Computed values

HSE predicts that matlockite-type CaFI has a theoretical smallest direct gap of 5.439 eV.

LDA predicts that tetragonal In2KCP (P4mm) (biaxially strained by -2.25% in the (110) plane, cell otherwise fixed) (remark: doubtful: it relaxed to a cell whose proportions differ from the given one's by over 8%) has a density of states within about 0.2 eV of the Fermi level of 0.224 states/eV per atom, an energy relative to the unstrained cell of 7.104 meV/atom and a mean in-plane stress, positive in tension of -2.194 GPa.

r²SCAN predicts that rhombohedral PbCdSeTe (R3m) has a formation energy of -0.48 eV per atom.

LDA gives GaBAsSb (P3m1) a volume of 19.1 Å³ per atom.

PET-OMat-S (machine-learned potential) predicts that trigonal Zn5MgSe3Te3 (P3m1) (remark: without LO-TO splitting) has a highest zone-center phonon of 270 cm⁻¹.

GGA-PBE predicts that orthorhombic AlFe2Tm (Pnma) has a formation energy of -0.11 eV per atom.

PET-MAD-S 1.6+D3(BJ) (machine-learned potential) predicts that tetragonal Cr2Ag6O8BrCl (P4mm) (-2% uniaxial deformation along [100]) has an energy relative to the unstrained cell of 1.117 meV/atom and a uniaxial stress, positive in tension of -1.137 GPa.

LDA predicts that rhombohedral Hg2AsF (R3m) has a density of 10.52 g/cm³, a mean distance to the nearest neighbour of 2.487 Å, a lattice constant a of 4.462 Å, a lattice constant c of 13.60 Å and a mean distance from the F site to its 4 nearest neighbours of 2.656 Å.

LDA predicts that triclinic W2CuLi2O8 (P-1) has a largest spin moment on one atom of 0.000 μB. In the lab, it shows an ordered moment of 0.65 μB (for Cu, 1.5 K, neutron powder diffraction).

SevenNet-l3i5 (machine-learned potential) predicts that monoclinic Ni3CoGe2Si2 (Pm) (remark: without LO-TO splitting) has a highest zone-center phonon of 364 cm⁻¹.

GGA-PBE predicts that trigonal Zn3SSeTe (P3m1) has an elastic constant C13 of 30.71 GPa, an elastic constant C33 of 104.7 GPa, an elastic constant C44 of 22.69 GPa, a Poisson's ratio (Hill average) of 0.291, a longitudinal speed of sound in a polycrystal of 4.240 km/s and a transverse speed of sound in a polycrystal of 2.302 km/s.

HSE03 predicts that KNbO3 (Pm-3m) (+0.75% shear strain between [001] and [110]) has a theoretical band gap of 2.49 eV.

LDA predicts that hexagonal Au5Rb (P6/mmm) has a volume of 21.0 Å³ per atom. Experiment gives it a volume of 21.29 Å³/atom (diffraction).

PET-MAD-S 1.6 (machine-learned potential) predicts that Ta5TiC6 (Cmmm) (-0.75% uniaxial strain along [100]) has an energy relative to the unstrained cell of 1.163 meV/atom and a uniaxial stress, positive in tension of -4.618 GPa.

PBE+U gives rhombohedral V3SbO6 (R3) a formation energy of -2.19 eV per atom.

PET-OMAD-S (machine-learned potential) gives orthorhombic MoZn3N4 (Pmc21) a formation energy of -0.17 eV per atom.

WC predicts that NbCrN2 (Pmm2) (+1.2% uniaxial strain along [001]) has a density of states within about 0.2 eV of the Fermi level of 0.469 states/eV per atom, a mean Fermi velocity of 2.621 10⁵ m/s, an energy relative to the unstrained cell of 2.391 meV/atom and a uniaxial stress, positive in tension of 6.714 GPa.

AM05 gives orthorhombic Al8EuCa (Cmmm) a magnetic moment of 0.69 μB per atom.

r²SCAN predicts that GaAlAsSb (R3m) (on the lattice of GaAlPSb) has a theoretical band gap of 0.73 eV.

r²SCAN gives GaAlP2 (R3m) a formation energy of -0.41 eV per atom.

GGA-PBE gives rhombohedral SnMn2CoO6 (R3) a formation energy of -1.34 eV per atom.

MACE-MPA-0 (machine-learned potential) predicts that trigonal In3P2As (P3m1) has an elastic constant C44 of 22.01 GPa, a Poisson's ratio (Hill average) of 0.322, a Vickers hardness (empirical estimate) of 3.850 GPa, a longitudinal speed of sound in a polycrystal of 4.487 km/s, a transverse speed of sound in a polycrystal of 2.300 km/s and an elastic Debye temperature of 253.7 K.

GGA-PBEsol predicts that hexagonal ZrN (P63/mmc) (starting prototype: NiAs) has a density of states within about 0.4 eV of the Fermi level of 0.368 states/eV per atom.

PET-MAD-S 1.6 (machine-learned potential) predicts that rhombohedral Ca2SbF (R-3m) has a lowest optical phonon at the zone centre (negative if imaginary) of -139.5 cm⁻¹.